Computed values

Ba2Ru2AsPF2 (Imma) by r2SCAN meta-GGA → average volume per atom 20.0 Å³/atom
Ba<sub>2</sub>MgMoO<sub>6</sub> (Fm-3m, #225) by HSE06 hybrid DFT → theoretical minimum vertical band gap 3.544 eV, optical transition energy (median) 9.466 eV [experiment: band gap = 2.7 eV (powder, diffuse reflectance)]
Pd<sub>3</sub>Al (Pm-3m, #221) by PET-MAD-S 1.6 (machine-learned potential) → compression modulus 159 GPa
AgAlSiO<sub>4</sub> (I-4, #82) by SevenNet-0+D3(BJ) (machine-learned potential) → E<sub>form</sub> -2.34 eV/atom
NbVN<sub>2</sub> (Pmm2, #25), +0.5% uniaxial strain along [010] by r2SCAN meta-GGA → lattice parameter a 2.768 Å, cell parameter along the b axis 2.874 Å, unit-cell edge length c 4.915 Å, crystal density 7.298 g cm⁻³, mean NN distance 2.132 Å, shortest N–X distance (X in the first shell) 2.107 Å
La<sub>2</sub>ScGaO<sub>6</sub> (C2/m, #12), on the lattice of La2ScAlO6 by DFT (PBEsol) → hole eff. mass (directional harmonic avg.) 1.217 m₀
AgZn<sub>2</sub>GaS<sub>4</sub> (C2, #5) by HSE06 hybrid DFT → crystal density 4.361 g cm⁻³, mean NN distance 2.341 Å
SbAlCl<sub>6</sub> (C2/m, #12), -0.5% biaxial strain in the (010) plane by HSE06+D3 → theoretical energy band gap 4.55 eV
Pb<sub>2</sub>SnZnS<sub>4</sub> (P4/mmm, #123) by r2SCAN meta-GGA → lattice parameter a 4.108 Å, unit-cell edge length c 11.48 Å, crystal density 6.230 g cm⁻³, mean NN distance 2.640 Å
C<sub>17</sub>H<sub>13</sub>F<sub>3</sub>O<sub>5</sub>S (P-1, #2), at 2 GPa by HSE06+D3(BJ) → theoretical energy band gap 2.10 eV
InMnOSe (P4/nmm, #129) by DFT (PBEsol) → average volume per atom 19.9 Å³/atom
ordered Sc<sub>0.75</sub>Al<sub>0.25</sub>N (Cmmm, #65) by r2SCAN meta-GGA → average volume per atom 10.7 Å³/atom